First-principles data

Formula; Space group; System; Functional; Remark; Result; expt.
NiAl3 (nickel trialuminide); R-3m; -; PET-OMat-S (machine-learned potential); -; energy of formation -0.24 eV per atom; NiAl3 (ε, Pnma): formation enthalpy = -150.7 kJ/mol
ScYAlN3; P3m1; -; r2SCAN meta-GGA; -; calculated smallest direct gap 1.932 eV; -
AlFeLa2O6; Fm-3m; -; DFT-LDA; -; energy of formation -3.22 eV per atom; -
BiSb3Se6; -; 2D form; HSE06 hybrid DFT; doubtful; ionization potential 5.65 eV; -
Sb (antimony); Pm-3m; -; DFT (PBEsol); -; volume 28.6 Å³ per atom; volume = 31.55 Å³/atom (diffraction)
hexagonal sodium phosphide; P63/mmc; fixed Na3As cell; PBE0; -; calculated band gap 1.55 eV; -
GaBiTe4; P2/m; -; HSE06 hybrid DFT; -; calculated band gap 0.00 eV; -
HfSSe; P3m1; -; PET-MAD-S 1.6+D3(BJ) (machine-learned potential); -; energy of formation -1.72 eV per atom; -